Computed values

LAK gives Ti₃Mo₃Ge₂Si [P6̄2m, No. 189] (+2% uniaxial strain along [0001]) a volume of 16.0 Å³/atom.
MS0 gives HgPdAu₆ [I4/mmm, No. 139] a volume of 16.9 Å³/atom.
PBEsol gives BaCu₂Sn [R3̄m, No. 166] a volume of 24.0 Å³/atom.
SOGGA gives LiBa2TiO6 [Fm-3m] (remark: doubtful) a volume of 12.8 Å³/atom.
PET-OMat-S (machine-learned potential) predicts that BaLaAuGa [F4̄3m, No. 216] has a volume of 30.1 Å³/atom.
PET-OMat-S (machine-learned potential) gives Lu₂BiAsO₈ [C2, No. 5] (-2.4% biaxial strain in the (001) plane) a volume of 12.0 Å³/atom.
PET-MAD-S 1.6 (machine-learned potential) gives scheelite-type hafnium orthosilicate a volume of 9.7 Å³/atom. Measurements on HfSiO4 (I41/amd) find a volume of 10.73 Å³/atom (diffraction).
PET-MAD-S 1.6 (machine-learned potential) predicts that TaAg₂Cu₃ [P4mm, No. 99] (at 8 GPa) has a volume of 13.7 Å³/atom.
PBEsol predicts that Mg₂PbS₃ [P3̄m1, No. 164] has a volume of 20.1 Å³/atom.
SevenNet-0 (machine-learned potential) predicts that tetragonal AIS has a volume of 25.4 Å³/atom. Measurements on it find a volume of 24.16 Å³/atom (diffraction).
r²SCAN+SOC gives SrGeF6 [Fm-3m] (-1.2% biaxial strain in the (111) plane) a volume of 18.5 Å³/atom.
LDA gives CaAl₂Cu₄ [I4/mmm, No. 139] a volume of 14.2 Å³/atom.
LDA predicts that TaSiGe [P3212] has a volume of 14.8 Å³/atom.
rVV10 predicts that AsAt₃ [R3̄, No. 148] (at 6 GPa) has a volume of 33.8 Å³/atom.
PBEsol gives Zr₂N₂O [I4/mmm, No. 139] (+0.8% biaxial strain in the (001) plane) a volume of 17.7 Å³/atom.
optPBE-vdW gives Ni₃Sb [P6₃/mmc, No. 194] a volume of 13.2 Å³/atom. In the lab, Ni3Sb (Pmmn) shows a volume of 13.02 Å³/atom (diffraction).
SevenNet-l3i5 (machine-learned potential) gives Y₃Ru₂In [P4/mmm, No. 123] (+1% biaxial strain in the (110) plane) a volume of 22.8 Å³/atom.
rev-vdW-DF2 gives silicon carbide (SiC) [Ama2, No. 40] a volume of 11.3 Å³/atom. In experiments on SiC (24-layer polytype, R3m), the volume is 10.37 Å³/atom (diffraction).
r²SCAN gives InAlBSb₃ [P3m1, No. 156] a volume of 27.5 Å³/atom.
HSEsol predicts that Mg₂ZnC₃N₆ [C2/m, No. 12] (at 16 GPa) has a volume of 9.1 Å³/atom.
PBEsol gives V₂NbSb [Ama2, No. 40] a volume of 15.7 Å³/atom.
PBEsol gives Hf₂CuAs₄ [P4̄m2, No. 115] a volume of 17.7 Å³/atom.
r²SCAN gives ZrAuZn₄ [P6/mmm, No. 191] (+1.6% biaxial strain in the (11-20) plane) a volume of 16.3 Å³/atom.
r²SCAN+D3(BJ) predicts that PN₂F₅ [P1, No. 1] (remark: doubtful) has a volume of 15.9 Å³/atom.
PET-OMat-S (machine-learned potential) gives Rb₂YBiS₄ [P2/m, No. 10] (at 4 GPa) a volume of 26.3 Å³/atom.
PET-OMAD-S (machine-learned potential) predicts that Ca₂Cu₂PAs [P6̄m2, No. 187] has a volume of 18.6 Å³/atom.
r²SCAN+rVV10 gives Ni4AuIn3 [P4/mmm] a volume of 14.5 Å³/atom.
LDA gives LaYSn₂ [Amm2, No. 38] a volume of 28.2 Å³/atom.
rVV10 predicts that ZrTi₂SSe₅ [Cm, No. 8] has a volume of 23.3 Å³/atom.
PBEsol gives TiNbWAl₉ [Fmm2, No. 42] a volume of 15.3 Å³/atom.
TM predicts that potassium hexafluorotantalate (KTaF₆) [R3̄, No. 148] has a volume of 23.2 Å³/atom.
PBEsol+D3(BJ) gives SrAl2S4 [I422] (-0.8% biaxial strain in the (110) plane) a volume of 21.7 Å³/atom.